DFT results

When ordered Ta1.5Nb0.5O3 (P-1) (+2.4% uniaxial strain along [100]) is calculated with hybrid DFT (HSE06), the calculated smallest direct gap is 1.041 eV.
When Sn5SSe5Te4 (P3m1) is calculated with DFT (r2SCAN), the calculated band gap is 0.00 eV.
We ran rVV10 on C8H6N2O2S4 (P-1) (at 1.5 GPa) and found that its calculated smallest direct gap is 0.950 eV.
Measurements on C6Cl2N2S4 (P21/c) at ambient pressure find a volume of 16.90 Å³/atom (293 K, diffraction). When C6Cl2N2S4 (P2_1/c) (at 4 GPa) is calculated with rVV10, the volume is 14.3 Å³ per atom.
We ran DFT (r2SCAN) on TeO2 (tellurium(IV) oxide) (Ima2) and found that its longest distance from O to its first shell of neighbours is 2.104 Å.
We ran PET-OMAD-S (machine-learned potential) on SrCu4Sn (F-43m) and found that its energy of formation is -0.13 eV per atom.
We ran DFT-PBEsol on Sc4CSeS2 (P-1) (-1.2% biaxial strain in the (001) plane) and found that its volume is 16.3 Å³ per atom.
We ran r2SCAN+D3(BJ) on NbWS2Se2 (Pm) (+1.6% biaxial strain in the (001) plane, other dimensions held) and found that its mean distance to the nearest neighbour is 2.484 Å, its shortest distance from S to its first shell of neighbours is 2.432 Å and its longest distance from S to its first shell of neighbours is 2.451 Å.
We ran rSCAN on SrIrIn2 (Cmcm) and found that its calculated band gap is 0.00 eV.
We ran PET-OMat-S (machine-learned potential) on Ag5Zn3 (Amm2) and found that its bulk modulus is 86 GPa.
When Nb2N (phase not stated) is measured, the density is 8.33 g/cm³ (300 K, 32.4 at.% N, nitrided powder). When Nb2N (I41/amd) is calculated with DFT (r2SCAN), the density is 8.308 g/cm³, the mean distance to the nearest neighbour is 2.157 Å, the lattice constant a is 4.415 Å, the lattice constant c is 8.198 Å and the mean distance from the Nb site to its 3 nearest neighbours is 2.192 Å.
We ran WC on PdAu (Pm-3m) and found that its volume is 15.9 Å³ per atom.
In experiments on La2O2S (P-3m1), a = 4.052, c = 6.941 Å (Ce2O2S type) and the density is 5.77 g/cm³. We ran DFT (r2SCAN) on hexagonal lanthanum oxysulphide and found that its lattice constant a is 4.054 Å, its lattice constant c is 6.955 Å, its density is 5.734 g/cm³, its mean distance to the nearest neighbour is 2.541 Å, its shortest distance from O to its first shell of neighbours is 2.415 Å and its longest distance from O to its first shell of neighbours is 2.426 Å.
When Pt10CdIn (Cmmm) (+0.8% biaxial strain in the (001) plane) is calculated with DFT (r2SCAN), the volume is 16.0 Å³ per atom.
When Sr2Zr3O8 (C2/m) (at 8 GPa) is calculated with DFT (LDA), the hole mass (harmonic mean over directions) is 1.931 m_e.
We ran DFT (r2SCAN) on ReMoSe4 (Cmmm) and found that its volume is 21.2 Å³ per atom.
When VSn2PtSe8 (P-3m1) is calculated with r2SCAN+rVV10, the volume is 23.7 Å³ per atom.
We ran RPA@r2SCAN on Ta4AlGe (I422) and found that its energy of formation is -0.30 eV per atom.
When FeV2S6 (C2/m) (+1% uniaxial strain along [010]) is calculated with optPBE-vdW, the density of states within about 0.2 eV of the Fermi level is 0.404 states/eV per atom.
When NiNb4 (C2/m) is calculated with DFT (r2SCAN), the density is 8.669 g/cm³, the mean distance to the nearest neighbour is 2.690 Å, the lattice constant a is 13.24 Å, the lattice constant b is 4.626 Å, the lattice constant c is 2.715 Å and the β of the conventional cell is 97.50 °.
When Ta4IrMg3 (Pmmm) is calculated with SevenNet-0 (machine-learned potential), the lowest optical phonon at the zone centre (negative if imaginary) is -64.09 cm⁻¹.
When Hf2SnGeO8 (Pmmn) is calculated with SevenNet-0 (machine-learned potential), the bulk modulus is 185 GPa.
We ran GFN1-xTB (tight binding) on Si7C5Ge2 (R3m) and found that its volume is 14.8 Å³ per atom.
We ran PET-OMat-S (machine-learned potential) on V2CrSi6 (C222) (remark: without LO-TO splitting) and found that its top optical phonon is 445 cm⁻¹.
Measurements on CuFeS2 (chalcopyrite, I-42d) find a formation enthalpy of -194.9 kJ/mol (298 K). We ran PET-OMat-S (machine-learned potential) on CuFeS2 (copper iron disulfide) (P-4m2) and found that its energy of formation is -0.28 eV per atom.
We ran DFT-PBEsol on ordered Sn0.25Ge0.5Si0.25O2 (Cmmm) (+1.6% uniaxial strain along [010]) and found that its hole mass (harmonic mean over directions) is 1.421 m_e, its energy relative to the unstrained cell is 2.868 meV/atom and its uniaxial stress, positive in tension is 6.277 GPa.
We ran DFT-PBEsol on Na2FeBr4 (Cmmm) (spins 120° spiral) and found that its net moment is 0.00 μB per atom.
When Lu2Co3NiSi4 (C222) is calculated with DFT (r2SCAN), the density of states within about 0.2 eV of the Fermi level is 0.561 states/eV per atom.
We ran PBEsol+D3 on ordered Mg0.5Cd0.25Zn0.25Te (C2) and found that its calculated band gap is 1.80 eV.
When MnZnF4 (P1) is calculated with PET-OMat-S (machine-learned potential) (remark: not the ground state), the energy relative to the Pnc2 order is 0.387 meV/atom.
When Ag2CdSiSe2Te2 (C2) is calculated with DFT (LDA), the calculated band gap is 0.20 eV.
We ran DFT-PBEsol on ordered GaP0.5Sb0.5 (P3m1) and found that its energy of formation is -0.17 eV per atom.